* HgCsSeF (space group C2/m, no. 12): HSE calculated band gap 3.18 eV
* C15 Fe2Lu: r²SCAN largest atomic moment 2.51 μB, magnetisation 0.92 T, size of the spin polarisation at Fermi level 74 %, lead of parallel spins over the best other order 82 meV per magnetic atom; vs expt.: ordered moment 1.69 μB (polycrystal, for Fe, 4.2 K, 57Fe spin-echo NMR), saturation moment per atom 0.99 μB (C15)
* LiZnPS4 (lithium zinc thiophosphate) (space group I-4, no. 82): r²SCAN density 2.57 g/cm³, energy above competing phases -11 meV/atom, cohesive energy 3.40 eV/atom
* TiLuO3 (space group P6_3/mmc, no. 194): r²SCAN (remark: the magnetic order is undecided) magnetic moment 0.11 μB per atom
* Co2Fe2Mn (space group R-3m, no. 166): r²SCAN density 8.02 g/cm³, cohesive energy 4.55 eV/atom, states at Fermi level 0.32 per eV per atom
* FeCrO4 (ferrous chromate) (space group I4_1md, no. 109): r2SCAN+U (remark: the magnetic order is undecided) largest atomic moment 3.63 μB, magnetisation 1.21 T, size of the spin polarisation at Fermi level 100 %, lead of parallel spins over the best other order 2 meV per magnetic atom
* Zr3BeB5 (space group P-62m): GGA-PBE formation energy -0.90 eV per atom
* Mo2TiC2 (space group R-3m, no. 166): GGA-PBEsol formation energy -0.48 eV per atom
* CaBeO4H4 (space group Cc): the learned potential PET-MAD, at its own relaxed structure and not DFT's volume, as a learned potential alone relaxes it 8.17 Å³ per atom, formation energy, as a learned potential alone relaxes it -1.877 eV per atom, energy above rivals, as a learned potential alone relaxes it 49 meV per atom
* IrYGe (space group P-6m2, no. 187): GGA-PBE density 9.84 g/cm³, cohesive energy 5.89 eV/atom, states at Fermi level 0.66 per eV per atom
* Mg3Yb2Er2 (space group I4/mmm, no. 139): GGA-PBE volume 28.7 Å³ per atom
* SbTeI (antimony telluride iodide) (space group P3m1, no. 156): r2SCAN+rVV10 density 5.72 g/cm³, energy above competing phases -28 meV/atom, cohesive energy 2.51 eV/atom; vs expt.: SbTeI (orthorhombic): density 5.96 g/cm³ (X-ray density)